First-principles data

Formula	Symmetry	Case	Functional	Result	lab value
GaV<sub>8</sub>C<sub>4</sub>	P6<sub>3</sub>/mmc, No. 194	-	r2SCAN meta-GGA	energy of formation -0.57 eV per atom	-
ZnNiLa	P-62m, No. 189	-	r²SCAN+rVV10	volume 19.4 Å³ per atom	-
IrCaSi<sub>2</sub>	Cmcm, No. 63	-	r2SCAN meta-GGA	density 6.55 g/cm³; energy above competing phases 19 meV/atom; cohesive energy 5.44 eV/atom; states at Fermi level 0.39 per eV per atom	-
MgCa<sub>2</sub>AsN	P2<sub>1</sub>/m, No. 11	-	r2SCAN meta-GGA	shear modulus 38 GPa; Young's modulus 93 GPa	-
NiBi<sub>2</sub>O<sub>6</sub>	P4<sub>2</sub>/mnm, No. 136	(110) surface	r²SCAN+U	ionization potential 6.96 eV	-
MnSr<sub>2</sub>TeO<sub>6</sub>	P2<sub>1</sub>/c, No. 14	-	r2SCAN meta-GGA	bulk modulus 136 GPa	-
ZnCu<sub>2</sub>Sr<sub>2</sub>O<sub>2</sub>S<sub>2</sub>	I4/mmm, No. 139	-	an optimally tuned hybrid (PBE-based)	tuned share of exact exchange at short range 26.1 %; spread of the Wannier function that it's tuned on 0.64 Å²	-
AgLa<sub>2</sub>N	Cmcm, No. 63	-	r2SCAN meta-GGA	shear modulus 31 GPa; Young's modulus 81 GPa	-
ordered Ga<sub>0.5</sub>Al<sub>0.5</sub>P	P-4m2, No. 115	-	the study of doping limits (r²SCAN, against HSE06's band edges)	n-type doping limit below the conduction-band bottom -0.50 eV; p-type doping limit above the valence-band top -0.26 eV; lower doping limit -0.50 eV	-
ordered ZnSe<sub>0.2</sub>S<sub>0.8</sub>	I-4, No. 82	V<sub>Zn</sub><sup>×</sup>	r2SCAN meta-GGA	change of the net moment by a vacancy 1.26 μB	-
Zr<sub>8</sub>C<sub>3</sub>N<sub>4</sub>	I4/mmm, No. 139	-	r2SCAN meta-GGA	volume 13.3 Å³ per atom	-
Fe<sub>2</sub>Mn<sub>13</sub>	P-1, No. 2	-	r2SCAN meta-GGA	energy of formation 0.04 eV per atom	-
molybdenum borocarbide (Mo<sub>2</sub>BC)	Cmcm, No. 63	(010) surface	BEEF-vdW, on RPBE's structures	adsorption energy of H by BEEF-vdW -0.23 eV; adsorption energy of N by BEEF-vdW 0.05 eV; adsorption energy of H less that of N by BEEF-vdW -0.28 eV	-
Co<sub>5</sub>TaSc<sub>2</sub>B<sub>2</sub>	P4/mbm, No. 127	-	revTPSS	energy of formation -0.53 eV per atom	-
FeZrP	Pnma, No. 62	(210) surface	r²SCAN+rVV10	work function 3.90 eV	-
RhH	Fm-3m	-	r2SCAN meta-GGA	density 10.63 g/cm³; cohesive energy 3.84 eV/atom; states at Fermi level 0.50 per eV per atom	-
NaCl-type strontium oxide	-	-	AFQMC on the volume (with the RPA's size correction)	volume by AFQMC 17.06 Å³ per atom; correction by AFQMC to the volume -0.6 %; bulk modulus by AFQMC 94 GPa	volume 17.18 Å³/atom (diffraction), bulk modulus 91 GPa (powder, high-pressure X-ray diffraction)
Ag<sub>2</sub>S<sub>3</sub>	Fdd2, No. 43	-	HSE06 hybrid DFT	net moment 0.00 μB per atom	-
KLaS2	R-3m	gap: HSE06, wavelength: 589, thickness: 500	r²SCAN with independent particles and HSE06's gap, at long wavelengths	long-wave refractive index by independent particles 2.12; long-wave birefringence by independent particles 0.116	-
A15 niobium-tin	-	(001) surface, sites: 2	RPA, on RPBE's structures	adsorption energy of CO in the RPA -2.85 eV	-
Mg4In2N	I41/amd	-	r2SCAN meta-GGA	energy of formation -0.40 eV per atom	-
Ag2CuSbTe4	I-42m	-	r²SCAN+rVV10	volume 30.7 Å³ per atom	-
BaSiP<sub>2</sub>	C2/c, No. 15	-	HSE06 hybrid DFT	calculated band gap 1.44 eV	-
bismuth tungstate (Bi<sub>2</sub>WO<sub>6</sub>)	C2/m, No. 12	-	an optimally tuned hybrid with spin-orbit coupling	calculated band gap 3.15 eV	-